First-principles data

According to PET-OMat-S (machine-learned potential), Y<sub>3</sub>Sc<sub>2</sub>GaN<sub>6</sub> [P2/m, No. 10] (remark: without LO-TO splitting) has a highest Γ-point phonon frequency of 617 cm^-1. According to DFT-PBEsol, CuPt-ordered InAlP<sub>2</sub> [R3m, No. 160] (remark: without LO-TO splitting) has a highest Γ-point phonon frequency of 418 cm^-1. At the PET-OMat-S (machine-learned potential) level, hcp Ir [P63/mmc] (at 10 GPa) (remark: without LO-TO splitting) shows a highest Γ-point phonon frequency of 214 cm^-1. At the PET-MAD-S 1.6 (machine-learned potential) level, magnesium silicon nitride [R3m, No. 160] (remark: without LO-TO splitting) shows a highest Γ-point phonon frequency of 1070 cm^-1. In experiments on MgSiN2 (wurtzite-derived orthorhombic, Pna21), the highest zone-centre phonon is 1026 cm⁻¹ (powder, Raman).